Calculated properties

| Formula | Symmetry | System | experimental value | Functional | Remark | Result |
|---|---|---|---|---|---|---|
| cesium mercury cobalt hydride (CsHgCoH6) | P312 | under 3 GPa | - | r²SCAN | doubtful | direction-averaged hole mass mh (harmonic mean) 7.370 m_e |
| intermetallic FeIr6Al | P4/mmm | ++− spin pattern | - | LDA | - | average DOS within approximately ±0.4 eV of the Fermi level 0.924 states/eV per atom; spin polarization near the Fermi level 5.62 %; largest on-site spin moment 1.919 Bohr magnetons |
| MnP-type WP | Pnma | +0.75% uniaxial strain along [010] | - | MS0 | - | average DOS within approximately ±0.2 eV of the Fermi level 0.370 states/eV per atom |
| C8H20Cl4Se2Sn | P2_1/c | under 0.5 GPa | C8H20Cl4Se2Sn (P21/c) at ambient pressure: volume 11.92 Å³/atom (120 K, diffraction) | r2SCAN+D3(BJ)-ATM | - | V/N 11 Å^3/atom |
| intermetallic Pt2CuZn | I4/mmm | - | - | PET-OMAD-S (machine-learned potential) | without LO-TO splitting | highest optical phonon frequency at Γ 219 1/cm |
| intermetallic Nb2Ta3Mo4 | P-3m1 | constrained to the Nb2W3Mo4 lattice | - | r²SCAN | - | average DOS within approximately ±0.2 eV of the Fermi level 0.664 states/eV per atom |
| CdMnSe2 | Cm | -0.8% biaxial strain in the (001) plane | - | PBEsol | - | V/N 26 Å^3/atom |
| bismuth niobium oxide (BiNbO4) | Cmc2_1 | - | BiNbO4 (phase not stated): band gap 3.5 eV | TASK | - | calculated energy band gap 3.2 eV |
| chromium chloride (CrCl2) | P2_1 | - | - | HISS | - | calculated energy band gap 4.9 eV |
| ordered CaSn0.5Si0.5P2 | I-4 | constrained to the Cd2SnSiP4 lattice | - | HSE06 | - | calculated Eg^dir 2.475 eV |
| Ag8Ni | I4/mmm | -1.5% biaxial strain in the (001) plane | - | PBEsol | - | V/N 16 Å^3/atom |
| ordered KZr0.5Ti0.5O3 | Cm | uniaxially strained by +0.8% along [100] | - | PET-OMAD-S (machine-learned potential) | - | V/N 13 Å^3/atom |